Ag4Pd2Ca in I4/mmm
functional: r2SCAN+SOC
volume: 18.5 Å³ per atom

ZrGeO4 in Cmmm, (010) biaxial strain, ε = -1.5%
functional: mBEEF
volume: 10.8 Å³ per atom
experiment: unstrained ZrGeO4 (I41/a): volume = 10.41 Å³/atom (diffraction)